First-principles data

[DFT (PBEsol)] Co2TlSe2 [I4/mmm]: heat of formation = -0.2 eV per atom
[r2SCAN+rVV10] MnYRbTe3 [Cmcm]: heat of formation = -1.3 eV per atom
[r2SCAN meta-GGA] Sr2NiRhO6 [P21/c]: heat of formation = -1.8 eV per atom
[rev-vdW-DF2] PdICl [P21/c]: heat of formation = -0.4 eV per atom
[HSE06 hybrid DFT] KBO2 [I-42d]: heat of formation = -2.1 eV per atom; vs expt.: KBO2 (R-3c): formation enthalpy -981.6 kJ/mol (298.15 K)
[r2SCAN meta-GGA] AlKSiO4 [P63]: heat of formation = -3.0 eV per atom; vs expt.: AlKSiO4 (kaliophilite): formation enthalpy -3.1459 eV/atom (298.15 K)
[DFT (PBE)] AlCr(BO3)2 [R-3]: heat of formation = -2.4 eV per atom
[DFT (PBE)] IrCa2N3 [I4mm]: heat of formation = -0.6 eV per atom
[r2SCAN+D4] Ag2HgS2 [C2/m]: heat of formation = -0.2 eV per atom
[DFT (PBE)] Cs2Cr2Se3 [P21/m]: heat of formation = -0.7 eV per atom
[r2SCAN+D4] BiTeCl [P63mc]: heat of formation = -0.7 eV per atom; vs expt.: formation enthalpy -165 kJ/mol (give or take 0.023, at 298 K, from vapour pressures)
[r2SCAN meta-GGA] YLuO3 [Cm]: heat of formation = -3.8 eV per atom
[DFT (PBE)] Dy2Tl [P63/mmc]: heat of formation = -0.3 eV per atom
[DFT (PBE)] CsZnSb2 [P4/nmm]: heat of formation = -0.3 eV per atom
[r2SCAN meta-GGA] CuHS [P21/m]: heat of formation = -0.1 eV per atom
[DFT (PBE)] Na3Sb [Cmcm]: heat of formation = -0.3 eV per atom; vs expt.: Na3Sb (P63/mmc): formation enthalpy -197.5 kJ/mol (298 K)
[rev-vdW-DF2] HgBr2 [Cmc21]: heat of formation = -0.4 eV per atom; vs expt.: formation enthalpy -40.6 kcal/mol (298 K)
[r2SCAN meta-GGA] Ag4Y4O9 [Cm]: heat of formation = -2.3 eV per atom
[r2SCAN+D4] H2S3Cl3F3 [P1], spin-restricted: heat of formation = -0.8 eV per atom
[r2SCAN meta-GGA] ordered Mg0.5Zn0.5S [Pmc21]: heat of formation = -1.3 eV per atom
[r2SCAN meta-GGA] zinc-blende AlN: heat of formation = -1.6 eV per atom; vs expt.: AlN (hexagonal, P63mc): formation enthalpy -318 kJ/mol (298 K)
[r2SCAN+rVV10] MgNa2F4 [I4/mmm]: heat of formation = -3.3 eV per atom
[r2SCAN meta-GGA] GaFeCa2O5 [Ima2]: heat of formation = -2.5 eV per atom
[r2SCAN+U] Sr3CoO3I2 [P-6m2]: heat of formation = -2.3 eV per atom